Calculated properties

Gd6MgCoCu (space group Immm); DFT (r2SCAN); mean atomic volume 27.3 A^3/atom
intermetallic Co5Pt13Sn2 (space group Cmmm, no. 65); DFT (PBE); formation energy from the elements -0.13 eV atom⁻¹
lanthanum iodide (La2I3) (space group P-3m1, no. 164); r²SCAN+rVV10; formation energy from the elements -1.41 eV atom⁻¹
iron protactinium oxide (FePa2O6) (space group P4_2/mnm, no. 136); r²SCAN+U; crystal density 7.93 g cm⁻³; energy above the convex hull of competing phases 50 meV/atom
HfTaNi4 (space group P4/mmm); DFT (r2SCAN); formation energy from the elements -0.36 eV atom⁻¹
nickel zinc germanide (Ni5Zn2Ge) (space group Pmm2, no. 25); DFT (r2SCAN); rigidity modulus 55 GPa; elastic modulus 150 GPa
Cs2TeOF4 (space group Cmcm, no. 63); DFT (r2SCAN); bulk modulus B 21 GPa
sodium silver oxide (NaAgO) (space group Cmme, no. 67); DFT (r2SCAN); mean atomic volume 15.3 A^3/atom [observed: NaAgO (I-4m2): volume = 17.37 Å³/atom (diffraction)]
BaFe2O4 (space group C2); DFT (PBE); crystal density 4.55 g cm⁻³; energy above the convex hull of competing phases -79 meV/atom; cohesion energy 5.31 eV atom⁻¹ [observed: BaFe2O4 (hexagonal, P63/mmc): density = 4.78 g/cm³ (298 K, X-ray)]
AgCrS2 (space group R3m); DFT (r2SCAN); spin-spiral energy gain over the lowest collinear state 0.0 meV per magnetic atom; spin rotation per unit length along the spiral propagation direction 0 ° per nm; angular deviation δθ from collinearity for the nearest twisted spin pair in the magnetic spiral 0.00 °; portion of the energy cost of twisting the magnetic order offset by frustrated couplings 75 %
RuOCl3 (space group P4_2/mnm, no. 136), double counting: following, kelvin: 600; PBEsol+DMFT at 600 K; percentage of magnetic-ion-derived states at the poorer edge of the DMFT gap E_g, reported as 0 if E_g is zero or set by a wide band 0.0 %
europium osmium boride (Eu2Os3B5) (space group C2, no. 5); DFT (PBE); mean atomic volume 14.4 A^3/atom [observed: volume = 14.34 Å³/atom (diffraction)]
sodium gadolinium fluoride (Na3GdF6) (space group R-3, no. 148); r²SCAN+rVV10; mean atomic volume 15.2 A^3/atom
calcium oxide (CaO2) (space group Pna2_1, no. 33); an optimally tuned hybrid (PBE-based); calculated direct–fundamental bandgap difference (optimally tuned hybrid functional) 0.05 eV; tuned fraction of short-range exact exchange 37.6 %; spread of the Wannier function used for tuning 1.73 Å²
intermetallic Li2TiAg3 (space group P4/nmm, no. 129); DFT (r2SCAN); net magnetization 0.00 μB/atom
cesium scandium selenide (CsScSe2) (space group R-3m, no. 166); DFT (PBE); crystal density 4.70 g cm⁻³; energy above the convex hull of competing phases -94 meV/atom; cohesion energy 4.09 eV atom⁻¹
U3P3S (space group R-3); DFT (r2SCAN); net magnetization 1.00 μB/atom
Ba2CuO4H2 (space group P2_1/m, no. 11); DFT (r2SCAN); formation energy from the elements -1.87 eV atom⁻¹
gadolinium silicide (GdSi2) (space group Fd-3m, no. 227); DFT (r2SCAN); mean atomic volume 17.7 A^3/atom
K2CoPdF6 (space group P4/m); r²SCAN+U; crystal density 4.13 g cm⁻³; energy above the convex hull of competing phases 8 meV/atom
rubidium oxide (Rb2O2) (space group P6_3/mmc, no. 194); DFT (r2SCAN); net magnetization 0.00 μB/atom
BaK2Po2 (space group P-3m1, no. 164), temperature: 300; Boltzmann equation in PET-MAD, on a structure that the potential relaxed and DFT didn't; direction-averaged lattice thermal conductivity at 300 K from the phonon BTE with a machine-learning interatomic potential 1.13 W/m-K; MLIP-BTE lattice thermal conductivity κ_L in the best-conducting direction at 300 K 1.15 W/m-K; κ_L along the lowest-κ direction at 300 K (MLIP, BTE) 1.09 W/m-K; max/min LTC anisotropy at 300 K (MLIP-BTE) 1.05; average isotopically pure lattice thermal conductivity at 300 K (BTE, machine-learning potential) 1.14 W/m-K; average phonon linewidth-to-frequency ratio at 300 K from the Boltzmann transport equation with a machine-learned interatomic potential 2.8 %
silver barium tin sulfide (Ag2BaSnS4) (space group I222, no. 23); hybrid DFT (HSE06); net magnetization 0.00 μB/atom
aluminum chromium molybdenum oxide (Al2CrMoO6) (space group R3, no. 146); r²SCAN+U; formation energy from the elements -2.72 eV atom⁻¹
UTaB4 (space group Cmmm); DFT (PBE); crystal density 11.77 g cm⁻³; energy above the convex hull of competing phases 77 meV/atom; cohesion energy 7.13 eV atom⁻¹; D(E_F) 0.85 per eV per atom
LiV2F6 (space group P312); r²SCAN+U; calculated band gap 0.21 eV
intermetallic Mg5Cd4Bi6 (space group C2/m, no. 12); DFT (r2SCAN); formation energy from the elements -0.12 eV atom⁻¹
Rb3OI (space group P6_3/mmc, no. 194); DFT (PBE); formation energy from the elements -1.20 eV atom⁻¹
yttrium scandium aluminum boride (Y3Sc2Al5B20) (space group C2/m, no. 12); DFT (r2SCAN); crystal density 3.97 g cm⁻³; energy above the convex hull of competing phases 19 meV/atom; cohesion energy 5.93 eV atom⁻¹; D(E_F) 0.12 per eV per atom
ZrBi (space group Cmcm); DFT (PBE); net magnetization 0.00 μB/atom
silver strontium fluoride (AgSrF4) (space group I4/mcm, no. 140); DFT (r2SCAN); formation energy from the elements -2.80 eV atom⁻¹
cesium silver bismuth chloride (Cs2AgBiCl6) (space group P-3m1, no. 164); r²SCAN+rVV10; net magnetization 0.00 μB/atom